crystal	symmetry	system	functional	remark	result	observed
(101) Zn4CuSc5 surface	P4/mmm, no. 123	9.6 Å thick film	HSE06	-	electron work function 3.53 eV	-
Ir7Cu	Fm-3m	neutral Ir-on-Cu antisite, 32-atom cell, Ir-rich	HSE06	doubtful: it includes the strain energy of another functional's geometry	E_form -0.47 eV	-
Y3AsS2	Immm	neutral S vacancy, 30-atom cell	GGA-PBEsol	-	DOS near EF (about ±0.4 eV) 0.377 states/eV per atom	-
Al2Ga3Sc3N8	P-4, no. 81	-	r²SCAN	-	calculated widest gap in the density of states around EF 3.308 eV; calculated gap between the highest occupied and lowest unoccupied levels 3.308 eV	-
Hg2CuBSe4	I-4, no. 82	gallium-for-boron substitution, on 1 of 5 sublattice sites	HISS+SOC	-	calculated widest gap in the density of states around EF 1.081 eV; calculated gap between the highest occupied and lowest unoccupied levels 1.081 eV	-
MoWV6	P4/mmm, no. 123	neutral vanadium vacancy defect (site 3 of 3), calculated in a cell of 32 atoms	r2SCAN+SOC	-	DOS near EF (about ±0.4 eV) 1.247 states/eV per atom	-
TiPd	-	(100) film, about 11 Å thick	GGA-PBEsol	-	DOS near EF (about ±0.2 eV) 1.387 states/eV per atom	-
CoIrTiGe	I-4m2, no. 119	neutral titanium-on-germanium antisite, pure-element reservoirs, 32-atom supercell	vdW-DF-C09	doubtful: it includes the strain energy of another functional's geometry	E_form -0.20 eV	-
(10-10) GaRhZr surface	P-62m, no. 189	12.5 Å thick film	vdW-DF2	doubtful: it includes the strain energy of another functional's geometry	surface energy 1.45 J/m2	-
SrHfO3 (strontium hafnate)	Cmcm, no. 63	-	GGA-PBEsol	-	formation energy from the elements -3.27 eV atom⁻¹	SrHfO3 (Pnma): formation enthalpy = -1784 kJ/mol, or -3.697 eV/atom (298 K, Kubaschewski's thermochemical tables)
SnCd3S2TeSe	Pmm2, no. 25	-	GGA-PBEsol	-	mean atomic volume 23.1 Å³/atom	-
(110) ZnAgAuPt surface	P4mm, no. 99	4.1 Å thick film	GGA-PBEsol	-	surface energy 1.46 J/m2	-
TiGe3O8	Pmmm, no. 47	aluminum-for-germanium substitution (site 2 of 3), on 1 of 9 sublattice sites	r²SCAN	-	energy of substitution -1.95 eV	-
TlCaSbCl6	P312, no. 149	neutral interstitial krypton atom, pure-element reservoirs, 27-atom supercell	HSE06	doubtful: it includes the strain energy of another functional's geometry	E_form 0.98 eV	-
Al5In3P8	R3m, no. 160	nickel-for-aluminum substitution (site 4 of 5), on 1 of 20 sublattice sites	GGA-PBEsol	doubtful: the moment doesn't fit the electron count, so bands are partly filled on this k-mesh	total magnetization of the cell 0.792 μ_B; largest on-site spin moment 0.322 μ_B	-
Mo2Sc2C3	P-1, no. 2	-	GGA-PBEsol	-	DOS near EF (about ±0.4 eV) 0.385 states/eV per atom	-
KAgInCl6	C2	(100) surface, 13.8 Å film	HSE06	doubtful: it includes the strain energy of another functional's geometry	surface energy 0.06 J/m2	-
Ga4InBP6	Cm, no. 8	-	GFN1-xTB (tight binding)	-	mean atomic volume 21.2 Å³/atom	-
Sr2SnO4 (strontium orthostannate)	P42/ncm, no. 138	arsenic-for-oxygen substitution (site 3 of 3), on 1 of 16 sublattice sites	HSE06	-	calculated widest gap in the density of states around EF 2.506 eV; calculated gap between the highest occupied and lowest unoccupied levels 0.000 eV	undoped Sr2SnO4 (Cmce): optical gap = 4.6 eV (roughly, at an unstated temperature, by optical absorption)
InMgSrBa	F-43m, no. 216	silver-for-magnesium substitution, on 1 of 8 sublattice sites	r²SCAN	-	DOS near EF (about ±0.4 eV) 0.750 states/eV per atom	-
GaY8P3Se4	R-3m, no. 166	tellurium-for-selenium substitution (site 2 of 2), on 1 of 8 sublattice sites	SOGGA	doubtful: it includes the strain energy of another functional's geometry	energy of substitution 1.09 eV	-
Cr2Ta2TiHf	C2/m, no. 12	-	r²SCAN	-	mean atomic volume 16.1 Å³/atom	-
TiHf2S4Se2	-	sheet	HSEsol	-	ionisation energy 6.35 eV	-
HfCu2S3	C2/m, no. 12	-	PET-MAD-S 1.6+D3(BJ) (machine-learned potential)	-	formation energy from the elements -1.08 eV atom⁻¹	-
Al3Mn	I4/mmm, no. 139	-	PBEsol+DMFT	-	largest lasting magnetic moment of any d shell in the paramagnetic regime 1.685 μ_B; maximum short-time (τ = 0) d-shell moment 2.390 μ_B	-
(111) Ir6Zr2B surface	Fm-3m, no. 225	13.9 Å thick film	HSEsol	-	electron work function 5.44 eV	-
Cd2MgSSe2	P3m1, no. 156	-	GGA-PBEsol	-	modulus of rigidity (Hill average) 36.96 GPa; modulus of elasticity (Hill average) 94.83 GPa; C11 121.8 GPa; C12 46.94 GPa; C13 49.65 GPa	-
1T-PtS2	P-3m1	V substituting for Pt, 25% V	r2SCAN+rVV10	doubtful: the moment doesn't fit the electron count, so bands are partly filled on this k-mesh	calculated gap between the highest occupied and lowest unoccupied levels 0.000 eV	-
NbTa3P4	Imm2, no. 44	-	PET-OMat-S (machine-learned potential)	-	formation energy from the elements -0.94 eV atom⁻¹	-
RbCrSnSe4	Pm	Ga substituting for Sn, 1 in 4	GGA-PBEsol	doubtful: the moment doesn't fit the electron count, so bands are partly filled on this k-mesh	total magnetization of the cell 10.72 μ_B; largest on-site spin moment 2.735 μ_B	-
(100) AlNiTi2 surface	I4/mmm, no. 139	8.2 Å thick film	HSE06	-	DOS near EF (about ±0.2 eV) 0.575 states/eV per atom	-
(100) AuRbSe surface	Cmcm, no. 63	6.8 Å thick film	HSE06	-	avg. NN distance rNN 2.763 Å; extent of the slab's atomic coordinates along the surface normal 3.713 Å; minimum interatomic distance 2.442 Å	-